compound & space group & case & method & remark & result & observed \\
\hline
tetragonal BeCd3O4 & I-42m, #121 & - & DFT-PBEsol & - & formation energy from the elements -1.41 eV per atom & - \\
hexagonal WSSe & P-6m2, #187 & (0001)-plane biaxial strain: +1.6% & GFN1-xTB (tight binding) & - & strain energy per atom 6.144 meV/atom; mean biaxial stress (tension positive) 3.322 GPa & - \\
ScAlO3 & I4/mcm & - & SevenNet-l3i5 (machine-learned potential) & - & lowest zone-center optical phonon frequency (negative if imaginary) -293.7 cm^-1 & - \\
cubic Ga4SbP3 & P-43m, #215 & fixed Al4SbP3 cell & GFN1-xTB (tight binding) & - & bulk elastic modulus 98 GPa & - \\
2H-WTe2 & P63/mmc & - & rev-vdW-DF2 & - & elastic constant C33 46.87 GPa; elastic constant C44 21.15 GPa; Hill-averaged Poisson ratio 0.177 & - \\
trigonal Ga2AlAsSb2 & P3m1, #156 & - & PET-OMat-S (machine-learned potential) & - & formation energy from the elements -0.19 eV per atom & - \\
HgTe & P3221 & - & PET-MAD-S 1.6+D3(BJ) (machine-learned potential) & - & bulk elastic modulus 21 GPa & HgTe (F-43m): bulk modulus = 42.3 GPa \\
tetragonal K2ClBr & P4/mmm, #123 & - & PBE+D3 & - & electron band mass 0.42 mₑ & - \\
Fe2AlB2 & Cmmm & - & DFT-PBEsol & - & volume 8.9 Å³/atom & volume = 9.28 Å³/atom (diffraction) \\
tetragonal Sc3AlN4 & I4/mmm, #139 & - & PET-MAD-S 1.6 (machine-learned potential) & - & lowest zone-center optical phonon frequency (negative if imaginary) 62.41 cm^-1 & - \\
monoclinic Ir2CoNi5Si8 & Pm, #6 & uniaxial strain ∥ [010]: -2% & DFT-PBE & - & a 5.302 Å; b-axis length 3.272 Å; unit-cell parameter c 11.79 Å; density ρ 7.809 g/cm3; nearest-neighbor distance averaged over all atoms 2.309 Å; smallest first-neighbour distance of cobalt 2.256 Å & - \\
tetragonal Pb2ZrNbO6 & P4/mmm, #123 & uniaxial strain ∥ [100]: -1.2% & PET-OMAD-S (machine-learned potential) & - & volume 13.7 Å³/atom & - \\
tetragonal Al2Cu & I4/mmm, #139 & uniaxial strain ∥ [100]: -1% & DFT-PBE & doubtful & strain energy per atom 0.585 meV/atom & - \\
zinc-blende MgSe & F-43m & - & DFT-PBEsol & without LO-TO splitting & highest Γ-point phonon frequency 271 cm^-1 & - \\
SnC3O8 & C2 & - & DFT-PBEsol & - & electron band mass 0.70 mₑ & - \\
orthorhombic GaAlAsSb & Pmm2, #25 & uniaxial strain ∥ [100]: -1% & MACE-MPA-0 (machine-learned potential) & - & volume 26.4 Å³/atom & - \\